Computed values

We ran HSE06 on 9R-ZnS and found that its calculated band gap is 3.70 eV. Measurements on ZnS (phase not stated) find a band gap of 3.6 eV (300 K).
We ran PBE on Cu3Ni (Pm-3m) and found that its Drude plasma energy (mean over directions) is 5.963 eV, its resistivity times mean free path, ρλ (mean over directions) is 7.955 10⁻¹⁶ Ω m² and its energy of mixing from Ni and Cu in the Fm-3m structure is 13.98 meV/atom.
We ran PBE on the (100) TiPtSiGe surface (Pmn2_1, #31) (thickness t = 7.3 Å) and found that its surface energy is 1.48 J/m².
When the (010) Ti2N2O surface (Cc, #9) (thickness t = 7.7 Å) is calculated with r2SCAN, the electron affinity is 4.50 eV.
When a neutral yttrium-site vacancy (VY) (site 1 of 2) in Y2ScInN4 (R3m, #160) (32-atom supercell, referenced to the pure elements) is calculated with PBEsol, the formation energy is 8.81 eV.
We ran PET-OMat-S (machine-learned potential) on GaAl5PSb2As3 (Pm, #6) and found that its shear modulus (Hill average) is 34.98 GPa, its Young's modulus (Hill average) is 87.94 GPa, its highest zone-centre vibration of the computed cell is 386.0 cm⁻¹ and its energy of mixing from GaAl5PAs5 and GaAl5PSb5 in the Pm structure is 24.14 meV/atom.
When the (010) surface of MgZnO2 (C2/m) (4.5 Å film) is calculated with PBEsol (remark: doubtful: the gap is so narrow that the bands may be crossed or inverted), the calculated band gap is 0.14 eV. When Mg0.5Zn0.5O (alloy) is measured, the band gap is 4.5 eV (film, metastable solid solution).
When a neutral tantalum-site vacancy (VTa) in ordered Ta0.5Nb0.5N (P-6m2, #187) (36-atom supercell, referenced to the pure elements) is calculated with r2SCAN (remark: doubtful: it includes the strain energy of another functional's geometry), the formation energy is 3.51 eV.
When a substitutional lead impurity at the platinum site (PbPt) in L12-ordered Fe3Pt (1 in every 8 substituted) is calculated with PET-OMat-S (machine-learned potential), the substitution energy is 2.24 eV.
When the (110) zinc-blende GaN surface (thickness t = 11.3 Å) is calculated with PBE0@PBE, the calculated band gap is 3.27 eV. As measured, bulk GaN (zincblende, F-43m) has a band gap of 3.3 eV (0 K, direct).
When neutral interstitial copper (Cu_i) in Al2Cu (P-3m1, #164) (in-plane biaxial strain of +2%, (0001) orientation (pseudocubic {111}), 27-atom simulation cell) is calculated with SCAN (remark: doubtful), the density of states within about 0.4 eV of the Fermi level is 0.285 states/eV per atom.
We ran AM05 on the (010) surface of Hf2TaNbC4 (C2/m) (4.8 Å film) and found that its work function is 3.54 eV.
When the (111) L12 AuPd3 surface (Pm-3m, #221) (thickness t = 11.3 Å) is calculated with PBEsol, the surface energy is 1.55 J/m².
We ran PBEsol on a substitutional barium impurity at the potassium site (BaK) in K2MnS2 (Ibam, #72) (x_Ba = 12.5%) and found that its lattice constant a is 6.800 Å, its lattice constant b is 12.56 Å, its lattice constant c is 6.053 Å, its mean distance from the doped site to its 10 nearest neighbours is 3.363 Å and its change in volume per atom is -1.401 %.
We ran r2SCAN+rVV10 on the (111) L12-ordered Fe3Pd surface (thickness t = 8.5 Å) and found that its magnetic moment is 2.29 μB per atom.
We ran HSE06@PBE on a sheet of 2H-WTe2 (P63/mmc) (3 layers) and found that its calculated band gap is 1.32 eV. As measured, WTe2 (1T') has a band gap of 0.06 eV (monolayer, film, epitaxial, approximate, spin-orbit gap, STS and ARPES).
We ran r2SCAN on Hg substituting for In in In3ScAl2N6 (P31m) (1 in 9) and found that its lattice constant a is 5.853 Å, its lattice constant c is 5.500 Å, its mean distance from the doped site to its 4 nearest neighbours is 2.248 Å and its change in volume per atom is 0.420 %.
We ran LDA on an ultrathin sheet of GaS (R-3m, #166) (N = 2 layers) and found that its calculated band gap is 1.85 eV. In experiments on GaS (3-layer polytype, R-3m), the band gap is 2.55 eV (film, room-temperature photoluminescence).
When Y2PN (P4/mmm, #123) is calculated with PET-OMat-S (machine-learned potential), the volume is 19.1 Å³ per atom.
We ran LDA on the (010) TiMo surface (Cmme, #67) (thickness t = 4.5 Å) and found that its surface energy is 2.60 J/m².
We ran r2SCAN+rVV10 on the (001) NiAl5 surface (P2/m, #10) (thickness t = 19.4 Å) (remark: doubtful: the cells may differ in a second way, such as a distortion that only some of them made, so their differences needn't come from the stated change) and found that its work function is 4.18 eV.
When a neutral Ti vacancy in ThTiB4 (Cmmm) (24-atom cell) is calculated with r2SCAN, the density of states within about 0.4 eV of the Fermi level is 0.315 states/eV per atom.
We ran PBE+D3(BJ) on CuAlI4 (C2/m) and found that its mean spacing of the layers is 6.639 Å.
We ran SCAN on In substituting for Mg in MgO (F-43m) (1 in 16) and found that its calculated widest gap near the Fermi level is 3.260 eV and its calculated gap between filled and empty levels is 0.000 eV. When undoped MgO (Fm-3m) is measured, the band gap is 7.8 eV.
When a substitutional arsenic impurity at the sulfur site (AsS) in ordered InSe0.5S0.5 (P-6m2, #187) (1 in every 8 substituted) is calculated with PBE+D3(BJ), the lattice constant a is 3.985 Å, the lattice constant c is 16.35 Å, the mean distance from the doped site to its 3 nearest neighbours is 2.601 Å and the change in volume per atom is 0.285 %.
We ran PBEsol on PtPdSe2S2 (P21/c) and found that its shear modulus (Hill average) is 20.72 GPa, its Young's modulus (Hill average) is 52.98 GPa, its Poisson's ratio (Hill average) is 0.279, its longitudinal speed of sound in a polycrystal is 3.114 km/s and its transverse speed of sound in a polycrystal is 1.725 km/s.
When the (111) surface of Cu (Fm-3m) (22.7 Å film) is calculated with PET-OMat-S (machine-learned potential), the surface energy is 1.42 J/m². When Cu (fcc, Fm-3m) is measured, the mean surface energy is 1.7 J/m².
When SiC3 (C2, #5) is calculated with r2SCAN (remark: doubtful), the energy of mixing from Si and C in the P43212 structure is 174 meV/atom.
When a neutral aluminum-site vacancy (VAl) (site 2 of 2) in LaAlO3 (Cmcm, #63) (30-atom supercell, referenced to the pure elements) is calculated with PBEsol, the formation energy is 12.09 eV.
When a substitutional aluminum impurity at the lead site (AlPb) in Sn3PbSe4 (Pm-3m, #221) (1 in every 4 substituted) is calculated with r2SCAN (remark: doubtful: the cell's symmetry or starting geometry may have kept it from a lower structure), the mean distance from the doped site to its 6 nearest neighbours is 2.762 Å.
When neutral chromium on the lanthanum site (CrLa) in LaCr2BO6 (R32, #155) (periodic cell with 40 atoms) is calculated with PBE, the mean outward shift of the defect site's first shell of neighbours is -0.592 Å and the largest shift of a host atom is 0.636 Å.
When the (11-20) wurtzite MgTe surface (thickness t = 11.4 Å) is calculated with LDA, the ionization energy is 6.16 eV.